Calculations on TaNbW2 (F-43m) with r²SCAN yield a cell volume per atom of 16.8 Å³/atom.
With r²SCAN, we obtain for Au2Cu2In3Sn (Pmm2) (+0.5% equibiaxial strain in (001)) a cell volume per atom of 19.6 Å³/atom.
Calculations on ordered RuGe0.5Si0.5 (P21) with PET-OMAD-S (machine-learned potential) yield a cell volume per atom of 13.5 Å³/atom.
With MACE-MPA-0 (machine-learned potential), we obtain for Pb2HfNbO6 (P4/mmm) (+1.2% equibiaxial strain in (110)) a cell volume per atom of 14.3 Å³/atom.
Calculations on CdCl2 (I-42d) with MACE-MPA-0 (machine-learned potential) (remark: doubtful: it relaxed to a cell whose proportions differ from the given one's by over 8%) yield a cell volume per atom of 36.0 Å³/atom. In experiments on CdCl2 (R-3m), the volume is 24.94 Å³/atom (diffraction).
With GGA-PBE, we obtain for Hf4Cr2CN (P-3m1) a cell volume per atom of 15.6 Å³/atom.
Calculations on Li4CaZnSn2 (R-3m) with vdW-DF-cx yield a cell volume per atom of 19.4 Å³/atom.
Calculations on cubic CsPbBr3 (Pm-3m) with GGA-PBEsol yield a cell volume per atom of 40.7 Å³/atom. In experiments on CsPbBr3 (Pm-3m), the volume is 40.45 Å³/atom (diffraction).
Calculations on CuAu-ordered Ga0.5Al0.5N (-1.5% equibiaxial strain in (110)) with PET-OMat-S (machine-learned potential) yield a cell volume per atom of 11.0 Å³/atom.
With r²SCAN, we obtain for La2ScFeO6 (R-3) (under 5 GPa) (remark: doubtful: the run may have ended in a false, metastable or unconverged electronic or spin state) a cell volume per atom of 11.8 Å³/atom.
Calculations on Sm2Co18Si4C3 (C2/m) with GGA-PBE yield a cell volume per atom of 11.6 Å³/atom.
With PET-OMAD-S (machine-learned potential), we obtain for Hg4Sn2S4TeSe (Amm2) a cell volume per atom of 23.0 Å³/atom.
Calculations on ScGe2SbTe5 (P3m1) with rev-vdW-DF2 yield a cell volume per atom of 29.2 Å³/atom.
With GGA-PBEsol, we obtain for InGaAl2N4 (Cm) (+2% equibiaxial strain in (001)) a cell volume per atom of 12.2 Å³/atom.
Calculations on GaAl5PSb4As (Pm) (+1.5% equibiaxial strain in (100)) with GGA-PBE yield a cell volume per atom of 27.8 Å³/atom.
With GGA-PBE, we obtain for Mg3CdZn4O8 (Pm) (-1.2% equibiaxial strain in (001)) a cell volume per atom of 12.7 Å³/atom.
Calculations on ordered Cd0.5Hg0.5S (P3m1) (+0.8% equibiaxial strain in (10-10)) with GGA-PBEsol yield a cell volume per atom of 25.3 Å³/atom.
With PET-MAD-S 1.6+D3(BJ) (machine-learned potential), we obtain for GaN a cell volume per atom of 11.3 Å³/atom. Experiment gives it a volume of 11.52 Å³/atom (diffraction).
With MACE-MPA-0 (machine-learned potential), we obtain for ScBi2AlO6 (R3) a cell volume per atom of 12.9 Å³/atom.
With GGA-PBEsol, we obtain for Sn2ZrTiO6 (R3m) a cell volume per atom of 13.4 Å³/atom.
With GGA-PBE, we obtain for rock-salt BaSe (Fm-3m) (+1.5% equibiaxial strain in (001)) a cell volume per atom of 38.0 Å³/atom. Experiment gives unstrained BaSe (Fm-3m) a volume of 35.94 Å³/atom (diffraction).
With SevenNet-0 (machine-learned potential), we obtain for FeCo2 (C2/m) (uniaxially strained by +0.75% along [001]) a cell volume per atom of 11.2 Å³/atom.
Calculations on Zn5S2SeTe2 (C2221) with LDA yield a cell volume per atom of 22.6 Å³/atom.
With GGA-PBE, we obtain for BaCrSb2 (I4/mmm) a cell volume per atom of 30.4 Å³/atom.